{"formula": "ErLiS2", "sg": "R-3m, No. 166", "xc": "PBEsol", "calculated band gap [eV]": 0.0}
{"formula": "InZn2La", "sg": "Pmma, No. 51", "xc": "GAM", "calculated band gap [eV]": 0.0}
{"formula": "InSb-IV", "sg": "Cmcm", "case": "(110) surface, 13.0 Å film", "xc": "HSE06", "calculated band gap [eV]": 0.0, "experimental value": "bulk InSb (sphalerite, F-43m): band gap 0.18 eV (at Γ)"}
{"formula": "Ca6Ir6AlGa2", "sg": "Immm", "xc": "HSE06", "calculated band gap [eV]": 0.0}
{"formula": "GaRuMg", "sg": "I4mm, No. 107", "xc": "PBEsol+DMFT", "calculated band gap [eV]": 0.0}
{"formula": "ZrSSe", "sg": "Cmc21, No. 36", "xc": "HISS", "calculated band gap [eV]": 1.7, "experimental value": "ZrSSe (P-3m1): band gap 1.46 eV (single crystal, n-type, approximate)"}
{"formula": "lapieite (NiCuSbS3)", "xc": "r2SCAN+SOC", "calculated band gap [eV]": 0.5}
{"formula": "SiGe", "sg": "C2", "case": "(100) surface, 3.5 Å film, hydrogen-capped", "xc": "HSE06", "calculated band gap [eV]": 4.2, "experimental value": "Si0.5Ge0.5 (alloy, amorphous): optical gap 1.45 eV (film, hydrogenated a-Si,Ge:H, about 50 at.% Ge, glow discharge, Tauc plot)"}
{"formula": "ordered Cs0.5Li0.5Cl (100) surface", "sg": "P4/nmm, No. 129", "case": "12.1 Å film", "xc": "HSE06", "calculated band gap [eV]": 6.0}
{"formula": "HfTeSe4", "sg": "C2/m, No. 12", "case": "two-dimensional structure, 3 layers", "xc": "HSE03+SOC", "calculated band gap [eV]": 0.9}
{"formula": "ScYN2 (110) surface", "sg": "I41/amd, No. 141", "case": "9.9 Å film", "xc": "LDA", "calculated band gap [eV]": 0.7}
{"formula": "Zn2SrP2 (101) surface", "sg": "I4/mmm, No. 139", "case": "11.2 Å film", "xc": "PBEsol", "calculated band gap [eV]": 0.8, "experimental value": "bulk Zn2SrP2 (P-3m1): band gap 1.7 eV (powder, diffuse reflectance)"}